compound & symmetry & system & theory & remark & result & experiment \\
\hline
Cd1 O2 Sr1 & P4/mmm, #123 & - & LDA (VWN) & - & electronic density of states near the Fermi level (within about 0.2 eV) 0.089 states/eV per atom & - \\
RuN3O3I & P63mc & - & LDA & doubtful: it includes the strain energy of another functional's geometry & heat of formation -0.3 eV atom⁻¹ & - \\
CaIn$_{2}$SiO$_{6}$ & Cc & -3.6% biaxial strain in the (001) plane, other dimensions held & EV93 & - & computed smallest direct gap 2.939 eV & - \\
MnAl$_{2}$GeO$_{6}$ & R3 & - & r2SCAN & - & effective mass of electrons 0.38 m_0 & - \\
Sr$_{4}$Ru$_{2}$CoNiSi$_{4}$ & Fmm2 & - & PBEsol & - & electronic density of states near the Fermi level (within about 0.4 eV) 0.577 states/eV per atom & - \\
PuGa$_{2}$ & P6/mmm & +2.25% biaxial strain in the (11-20) plane & LDA & - & electronic density of states near the Fermi level (within about 0.2 eV) 2.455 states/eV per atom; mean Fermi velocity ⟨v$_{F}$⟩ 1.219 10⁵ m/s; spin polarisation of the electronic states near the Fermi level 73.12 %; largest on-site spin moment 5.135 μ_B & - \\
VHg & R$\bar{3}$m & - & SCAN+rVV10 & not the ground state; doubtful: it relaxed to a cell whose proportions differ from the given one's by over 8% & electronic density of states near the Fermi level (within about 0.2 eV) 0.805 states/eV per atom; mean Fermi velocity ⟨v$_{F}$⟩ 2.808 10⁵ m/s; spin polarisation of the electronic states near the Fermi level 46.45 %; largest on-site spin moment 2.258 μ_B; relative energy E$_{rel}$ (reference: P21/m structure) 45.26 meV per atom & - \\
CrGa$_{2}$S$_{4}$ & P$\bar{3}$m1 & - & rVV10+SOC & - & magnetization M 0.5 μB/atom & - \\
Ti$_{3}$Sn$_{2}$S$_{3}$Se$_{7}$ & P3m1 & - & rev-vdW-DF2 & - & heat of formation -0.9 eV atom⁻¹ & - \\
Co$_{4}$Al$_{3}$Si & P4/mmm & at 5 GPa & HSE06 & - & magnetization M 0.2 μB/atom & - \\
C$_{6}$H$_{8}$O$_{2}$ & C2/c & at 4 GPa & r2SCAN+D3(BJ) & - & lattice parameter a 18.97 Å; b-axis lattice constant 3.478 Å; unit-cell edge length c 14.36 Å; density 1.597 g/cm^3; average nearest-neighbor distance 1.096 Å; shortest H–neighbor distance in the first coordination shell 1.021 Å & C6H8O2 (C2/c): a = 20.01, b = 4.02, c = 15.82 Å (X-ray rotation and precession photographs, on the paper's own axes) \\
KCN (potassium cyanide) & Cc & at 1.5 GPa & PET-MAD-S 1.6+D3(BJ) (machine-learned potential) & - & volume 20 Å3/atom & - \\